Simulation summary

InSe [No. 140] by MACE-MPA-0 (machine-learned potential) => volume 29.3 Å³/atom
TaWS2Te2 [No. 8], +2% [010] uniaxial strain by rev-vdW-DF2 => volume 22.2 Å³/atom
K2Se3 [No. 36] by PBEsol => volume 29.2 Å³/atom [experiment: volume = 30.89 Å³/atom (diffraction)]
Hf3TiO8 [Immm], +3% uniaxial strain along [100] by PBEsol => volume 12.0 Å³/atom
SnSSe [No. 164] by PBE+D3(BJ) => volume 23.9 Å³/atom
marcasite-type RuTe2 by PBE => volume 23.7 Å³/atom [experiment: volume = 22.66 Å³/atom (diffraction)]
fluorite-type LuH2, biaxial ε∥ = -3%, (001) plane by PBEsol+D3(BJ) => volume 9.5 Å³/atom [experiment: unstrained LuH2 (Fm-3m): volume = 10.62 Å³/atom (diffraction)]
Ga4NSb3 [No. 115] by LDA => volume 23.0 Å³/atom